Computed values

[HSE] In2Ir2La (space group I4/mmm, #139): calculated band gap = 0.00 eV
[HSE03] ScLuY2O6 (010) surface (space group P2_1/c, #14), film 10.9 angstroms in thickness: calculated band gap = 4.42 eV
[HSE] Ga2Te5 (space group I4/m): calculated band gap = 1.62 eV; vs experiment: Ga2Te5 (I4/m): smallest direct gap 1.36 eV (film, optical absorption corrected for scattering)
[HISS] Cu3Ag4 (001) surface (space group C2/m, #12), film 22.6 angstroms in thickness: calculated band gap = 0.00 eV
[HSE] RbCO2 (010) surface (space group Pbam, #55), film 16.9 angstroms in thickness: calculated band gap = 0.00 eV
[GGA-PBEsol] WTaHf2Si2 (space group Pmn2_1, #31): calculated band gap = 0.00 eV
[PBEsol+DMFT] δ-Mn2GeO4 (010) surface, film 13.9 angstroms in thickness (remark: not the ground state): calculated band gap = 2.58 eV
[HISS+SOC] Mo2STe3 (space group C2/m), sheet, 3 layers: calculated band gap = 1.07 eV
[HISS] BaCuAs (space group I41md): calculated band gap = 0.98 eV
[HSE] Mo5Sc (space group Cmmm, #65): calculated band gap = 0.00 eV
[HSE] VWSn (space group I4/mmm), (110) surface, 8.9 Å film: calculated band gap = 0.00 eV
[HSE12s] RhKF6 (11-20) surface (space group R-3, #148), film 3.7 angstroms in thickness: calculated band gap = 2.57 eV
[r²SCAN] MoTa2HfC4 (010) surface (space group C2/m, #12), film 6.3 angstroms in thickness: calculated band gap = 0.00 eV
[HSE] CoBr2 (space group P-3m1, #164): calculated band gap = 3.43 eV; vs experiment: CoBr2 (P-3m1): band gap 3.0 eV (film, 1 layer, scanning tunnelling spectroscopy)
[GGA-PBEsol] NaLiRaSnSe4 (space group I-4): calculated band gap = 1.86 eV
[LDA] AuSrAs (space group P6_3/mmc, #194): calculated band gap = 0.00 eV
[sX-LDA] ZrB12 (space group Fm-3m, #225): calculated band gap = 0.00 eV; vs experiment: band gap 0 eV (a metal, no gap)
[GGA-PBEsol] LaPTe (010) surface (space group Pnma, #62), film 6.0 angstroms in thickness: calculated band gap = 0.00 eV
[GGA-PBEsol] V5Sb4 (space group I4/m), (110) surface, 6.9 Å film: calculated band gap = 0.00 eV
[HSE] Sc5GeS4 (110) surface (space group I4/m, #87), film 11.7 angstroms in thickness: calculated band gap = 0.00 eV
[OFR2] CrV (space group Imma, #74): calculated band gap = 0.00 eV
[r²SCAN] Ga2CuAsTe2, (100)-cut slab, ca. 10 Å thick, in the ordered crystal's own setting (remark: doubtful: the gap is so narrow that the bands may be crossed or inverted): calculated band gap = 0.09 eV
[HISS] SrLiP (space group P-6m2, #187): calculated band gap = 1.71 eV
[HSE] Pd4W, (001)-cut slab, ≈8 Å thick, Pd → Pt substitution at the outermost Pd sites: calculated band gap = 0.00 eV
[HSE] Hf3In4O12 (space group P1, #1): calculated band gap = 4.23 eV
[r²SCAN] TiZrThO6 (010) surface (space group Cm, #8), film 5.8 angstroms in thickness: calculated band gap = 3.68 eV
[PBEsol+DMFT] Co2Se3, (0001) film, about 10 Å thick (remark: doubtful: the cell's symmetry or starting geometry may have kept it from a lower structure): calculated band gap = 0.00 eV
[LDA] CuNiTe, (001)-cut slab, about 12 Å thick, orientation given in the ordered crystal's axes, with iron in place of the outermost copper: calculated band gap = 0.00 eV
[r²SCAN] NbRb2F2Br4 (110) surface (space group C2/m, #12), film 5.9 angstroms in thickness (remark: doubtful: a missing or small moment may come from starting with too little spin, or none): calculated band gap = 0.00 eV
[GGA-PBEsol] ZnBaOS (11-20) surface (space group P3m1, #156), film 6.0 angstroms in thickness: calculated band gap = 2.43 eV; vs experiment: bulk ZnBaOS (Cmcm): band gap 3.9 eV (powder, diffuse reflectance)
[vdW-DF-cx] Al3Au2RhHf3 (10-10) surface (space group P-62m, #189), film 11.5 angstroms in thickness: calculated band gap = 0.00 eV
[HSE] ordered In0.6Ga0.4As0.8Sb0.2 (11-20) surface (space group R3m, #160), film 4.2 angstroms in thickness: calculated band gap = 2.05 eV